First-principles data

1. A-type Y2O3: GGA-PBEsol average volume per atom 13.2 A^3/atom [experimental value: Y2O3 (Ia-3): volume = 14.89 Å³/atom (diffraction)]
2. Mn2AuIn in #123, under biaxial strain of +1% in the (110) plane: GGA-PBE average volume per atom 17.5 A^3/atom
3. B2NP in #187: GFN1-xTB (tight binding) (remark: doubtful: it relaxed to a cell whose proportions differ from the given one's by over 8%) average volume per atom 13.0 A^3/atom
4. delta1-MoN: PET-OMAD-S (machine-learned potential) average volume per atom 9.9 A^3/atom [experimental value: MoN (P63mc): volume = 10.01 Å³/atom (diffraction)]
5. LaLuO3 in #12: MACE-MPA-0+D3(BJ) (machine-learned potential) average volume per atom 14.4 A^3/atom
6. TiIrSi2 in #11, uniaxial [001] strain of +2.25%: GGA-PBEsol average volume per atom 14.0 A^3/atom
7. CuAu-I ordered In0.5Ga0.5As in #115: GGA-PBEsol average volume per atom 25.4 A^3/atom
8. NbW2Mo in #10: SevenNet-0 (machine-learned potential) average volume per atom 16.6 A^3/atom
9. Li3TaSe2Te2 in Cm: MACE-MPA-0 (machine-learned potential) average volume per atom 33.8 A^3/atom
10. SrSc2PbO6 in #123: MACE-MPA-0 (machine-learned potential) average volume per atom 14.1 A^3/atom
11. HfZrTi2O8 in C222, -0.75% biaxial strain in the (001) plane: PBEsol+U average volume per atom 12.7 A^3/atom
12. cubic perovskite LaAlO3, under 9 GPa pressure: DFT-LDA average volume per atom 10.1 A^3/atom [experimental value: LaAlO3 (Pm-3m) at ambient pressure: volume = 11.11 Å³/atom (diffraction)]
13. TaAl2 in P6222, at 8 GPa: EAM (force field) average volume per atom 16.4 A^3/atom
14. Ti2WPtSi4 in #6, under 4 GPa pressure: r²SCAN average volume per atom 14.5 A^3/atom
15. NbW3S7Se in Pm: DFT-LDA average volume per atom 17.4 A^3/atom
16. Tb3Al in #221, uniaxial [111] strain of +2%: SevenNet-0 (machine-learned potential) average volume per atom 27.3 A^3/atom
17. chalcopyrite MgSiN2 in #122, uniaxial [110] strain of +3%: PET-OMAD-S+D3(BJ) (machine-learned potential) average volume per atom 10.4 A^3/atom
18. cubic NaTaO3 in #221, uniaxial [001] strain of -3%: GGA-PBE average volume per atom 12.4 A^3/atom [experimental value: unstrained NaTaO3 (Pm-3m): volume = 12.15 Å³/atom (diffraction)]
19. TiNiCu2Al8 in #89, under biaxial strain of +2.4% in the (110) plane: EAM (force field) average volume per atom 16.9 A^3/atom
20. fluorite-type SrF2, under biaxial strain of -1% in the (110) plane: GGA-PBEsol average volume per atom 15.8 A^3/atom [experimental value: unstrained SrF2 (Fm-3m): volume = 16.26 Å³/atom (diffraction)]
21. VZn2Al in #123, under biaxial strain of -3% in the (100) plane: GGA-PBE average volume per atom 13.6 A^3/atom
22. CaIrS2O in #63, under 2.5 GPa pressure: MACE-MPA-0+D3(BJ) (machine-learned potential) average volume per atom 15.5 A^3/atom
23. In4Sn3Pb in #121: GGA-PBEsol average volume per atom 27.1 A^3/atom
24. ZrRuCo2Si4 in #6, under 8 GPa pressure: PET-OMAD-S (machine-learned potential) average volume per atom 13.0 A^3/atom
25. Li4Er4Co7Ni3 in #166: GGA-PBE average volume per atom 14.3 A^3/atom
26. CoNi3 in #65, under biaxial strain of -2% in the (001) plane: GGA-PBEsol average volume per atom 10.1 A^3/atom
27. KLaO2 in #166: PET-OMat-S (machine-learned potential) average volume per atom 19.0 A^3/atom [experimental value: volume = 18.49 Å³/atom (diffraction)]
28. B2 PdMg: WC average volume per atom 15.6 A^3/atom [experimental value: volume = 15.19 Å³/atom (diffraction)]
29. Si3CGe2 in I-4m2: GGA-PBE average volume per atom 17.6 A^3/atom
30. EuNi2Cd9 in #191: PBE+U average volume per atom 22.3 A^3/atom
31. Pb2TiVO6 in #123: SevenNet-l3i5 (machine-learned potential) average volume per atom 12.4 A^3/atom
32. TiAgAl2 in #225: GGA-PBE average volume per atom 16.5 A^3/atom